Calculated properties

Q: What does DFT-PBEsol give for PtAs2 [C2/c] (remark: doubtful: it includes the strain energy of another functional's geometry)?
A: The formation energy from the elements is -0.32 eV per atom.
Experimentally, PtAs2 (Pa-3) has a formation enthalpy of -175.7 kJ/mol, or -0.6071 eV/atom (powder, 298 K, torsion effusion decomposition pressures).